DFT results

1. La-Pd-Al-Ga compound LaPdAlGa in No. 38, 1/1 superlattice: BLYP density of states within about 0.4 eV of the Fermi level 0.728 states/eV per atom
2. tetragonal YNbO4 in I41/a: MN12-SX onset of strong absorption (10 per μm) 6.143 eV, reflectance at 589 nm 12.30 %, refractive index at 589 nm 2.080, extinction coefficient at 589 nm 0.000, refractive index at 193 nm 3.023, extinction coefficient at 193 nm 0.411
3. PdPtSi (palladium platinum silicide) in No. 186: OFR2 computed band gap 0.00 eV
4. Ti-Mo-Co compound Ti$_2$MoCo in No. 123: HSEsol computed band gap 0.00 eV
5. W2RhAg in P4/mmm: PET-MAD-S 1.6 (machine-learned potential) elastic constant C44 113.9 GPa, highest zone-centre vibration of the computed cell 224.5 cm⁻¹, Poisson's ratio (Hill average) 0.361
6. Nd-In-Tl compound Nd$_2$InTl in No. 123: TASK magnetic moment 2.02 μB/atom
7. Ag1 Au1 Hf1 Hg1 Li2 in No. 6, 1/1 superlattice: DFT-PBEsol density of states within about 0.4 eV of the Fermi level 0.403 states/eV per atom
8. 3R-CuCNS: revTPSS hole mass (harmonic mean over directions) 0.750 m_e
9. AgCuAuI$_4$ (silver copper gold iodide) in No. 82: GFN1-xTB (tight binding) density of states within about 0.4 eV of the Fermi level 1.184 states/eV per atom
10. BiSbNb2O8 in Cm, 1 + 1 superlattice: DFT-PBEsol hole mass (harmonic mean over directions) 2.339 m_e, median energy of the optical transitions 5.469 eV
11. As2 C1 K2 in No. 12: AFQMC cohesive energy 3.061 eV/atom
12. As1 Co2 P1 Ti1 in No. 156, 1/1 superlattice: DFT-PBEsol volume 13.4 Å³/atom
13. PtWSe$_4$ (platinum tungsten selenide) in No. 166, 1/1 superlattice: r2SCAN+rVV10 density 8.695 g/cm³, mean distance to the nearest neighbour 2.529 Å, lattice constant a 3.540 Å, lattice constant c 36.68 Å, mean distance from Pt to its 6 nearest neighbours 2.485 Å, mean distance from W to its 6 nearest neighbours 2.574 Å
14. V3Mo3RhGa in R-3, 2 + 2 superlattice: DFT (r2SCAN) density 8.884 g/cm³, mean distance to the nearest neighbour 2.463 Å, lattice constant a 6.877 Å, lattice constant c 16.80 Å, mean distance from V to its 14 nearest neighbours 2.816 Å, mean distance from Mo to its 14 nearest neighbours 2.831 Å
15. CoPtNiSi3 in R3m: DFT (r2SCAN) density of states within about 0.4 eV of the Fermi level 0.456 states/eV per atom
16. ZrO2 in P42/nmc: DFT-PBEsol bulk modulus 191 GPa [experiment: ZrO2 (P21/c): bulk modulus = 187 GPa (single crystal, average of single-crystal elastic constants from Brillouin scattering)]